PdNi2Ge4 in R-3m
functional: r²SCAN+rVV10
V/N: 15.0 Å³ per atom

SrLaAu2Sn2 in C2/m
functional: SevenNet-l3i5 (machine-learned potential)
V/N: 28.3 Å³ per atom

Na2ScO6Cl in R-3
functional: DFT-r2SCAN
V/N: 10.0 Å³ per atom

Zr2SnS2Se4 in P3m1
functional: DFT (LDA)
V/N: 23.1 Å³ per atom

BiSCl in P3m1
functional: rVV10
V/N: 28.4 Å³ per atom
experiment: BiSCl (Pnma): volume = 25.33 Å³/atom (diffraction)

Nb8Ni3Ru in C2/m
functional: DFT-PBEsol
V/N: 15.4 Å³ per atom

ordered Ba0.75Sr0.25ZnO2 in Pm
functional: DFT-r2SCAN
V/N: 15.1 Å³ per atom

Hf2TiS2Se4 in P3m1, -4.5% biaxial strain in the (0001) plane
functional: rVV10
V/N: 22.1 Å³ per atom

In2TeS in Pmn21, -1% uniaxial strain along [001]
functional: PET-OMat-S (machine-learned potential)
V/N: 31.4 Å³ per atom

MgSiS3 in R-3
functional: mBEEF
V/N: 17.6 Å³ per atom

MgHg2BeZn2S6 in Cm
functional: SevenNet-0 (machine-learned potential)
V/N: 21.7 Å³ per atom

Li2TlBiI4Br2 in P1
functional: DFT-PBEsol
V/N: 36.3 Å³ per atom

Cd4MnSe2Te3 in Imm2
functional: HISS
remark: not the ground state
V/N: 31.8 Å³ per atom

Au, +3% (111) biaxial strain
functional: DFT (LDA)
V/N: 17.0 Å³ per atom
experiment: unstrained Au (Fm-3m): volume = 16.96 Å³/atom (diffraction)

B19 WIr, -0.75% (100) biaxial strain
functional: SCAN
V/N: 14.3 Å³ per atom
experiment: unstrained WIr (Pmma): volume = 14.78 Å³/atom (diffraction)

CoNiGeSi3 in R3m
functional: DFT-r2SCAN
V/N: 13.2 Å³ per atom

Ba8PdPtP2 in C2/m
functional: SevenNet-0 (machine-learned potential)
V/N: 52.3 Å³ per atom

Lu2AlGaN4 in C2/m
functional: PET-MAD-S 1.6 (machine-learned potential)
V/N: 11.0 Å³ per atom

K5BrI4 in I4/mmm
functional: PBEsol+D3(BJ)
V/N: 38.6 Å³ per atom

L12 NiAu3
functional: OFR2
V/N: 15.5 Å³ per atom

GeSi3 in R-3, +0.5% biaxial strain in the (0001) plane
functional: Tersoff (force field)
V/N: 19.1 Å³ per atom

CdSe in P4_2/mnm
functional: WC
V/N: 30.3 Å³ per atom
experiment: CdSe (P63mc): volume = 28.05 Å³/atom (diffraction)

CuC2N2Te2 in P-1
functional: HSE06+D3(BJ)
V/N: 19.7 Å³ per atom

Ta4N3 in I4/mmm, under uniaxial strain of +2.4% in the [001] direction
functional: DFT-HSE06
V/N: 11.8 Å³ per atom